DFT results

SnGe6Pb in No. 6
functional: GFN1-xTB (tight binding)
lowest zone-centre optic mode frequency (negative when imaginary): 19.29 cm^-1

SnO2 in No. 20
functional: PBEsol
calculated lowest direct band-gap energy E_dir: 2.199 eV
observed: SnO2 (rutile, P42/mnm): band gap = 3.7 eV

ZrTiO4 in Cmmm
functional: PBEsol
calculated band-gap energy: 2.05 eV
observed: ZrTiO4 (alloy, Pbcn): band gap = 3.65 eV (diffuse reflectance at room temperature)

cubic diamond (C), ε_biax = +3.6% in the (001) plane
functional: PBEsol
lowest zone-centre optic mode frequency (negative when imaginary): 1218 cm^-1

WGeO4 in No. 123
functional: PBE
density of states N(E) averaged over approximately E_F ± 0.2 eV: 0.536 states/eV per atom

Sr2TiSnO6 in No. 123
functional: MACE-MPA-0 (machine-learned potential)
c44: 89.11 GPa

rock-salt CaS
functional: r2SCAN
ΔH_f: -2.48 eV atom⁻¹
observed: formation enthalpy = -480 kJ/mol, or -2.5 eV/atom (298 K)

GeMo3C3Sn in No. 156, at p = 10 GPa
functional: PBE
a: 3.432 angstrom
unit-cell parameter c: 11.52 angstrom
crystal density: 7.281 g/cc
nearest-neighbor distance averaged over all atoms: 2.068 angstrom
d_min(C–first shell): 1.949 angstrom
maximum first-shell bond length around carbon: 2.204 angstrom

Ba3SrNb2O9 in No. 164
functional: PBE
calculated band-gap energy: 3.00 eV

HfTa3C4 in C2/m, +2% biaxial strain in the (100) plane
functional: RPBE
density of states N(E) averaged over approximately E_F ± 0.2 eV: 0.310 states/eV per atom

KBiZr2O6 in I-42m
functional: MACE-MPA-0 (machine-learned potential)
lowest zone-centre optic mode frequency (negative when imaginary): -134.9 cm^-1

InBP2 in No. 156, uniaxial strain ∥ [0001]: +1%
functional: r2SCAN
a: 3.637 angstrom
unit-cell parameter c: 6.379 angstrom
crystal density: 4.262 g/cc
nearest-neighbor distance averaged over all atoms: 2.141 angstrom
d_min(B–first shell): 1.965 angstrom
maximum first-shell bond length around boron: 2.191 angstrom

ReMoO6 in No. 123, ε_biax = -2% in the (001) plane
functional: PBEsol
a: 3.700 angstrom
unit-cell parameter c: 7.588 angstrom
crystal density: 6.043 g/cc
nearest-neighbor distance averaged over all atoms: 1.855 angstrom
d_min(Mo–first shell): 1.850 angstrom
maximum first-shell bond length around molybdenum: 1.924 angstrom

TiV2NbO8 in No. 47
functional: PBE
ΔH_f: -2.58 eV atom⁻¹

BeZn3S4 in P3m1
functional: PBEsol
ΔH_f: -0.85 eV atom⁻¹

BaCaRu2O6 in I-42m
functional: PBEsol
density of states N(E) averaged over approximately E_F ± 0.2 eV: 0.547 states/eV per atom
spin polarization ratio near the Fermi energy: -23.44 %
maximum site-projected spin moment: 1.144 μ_B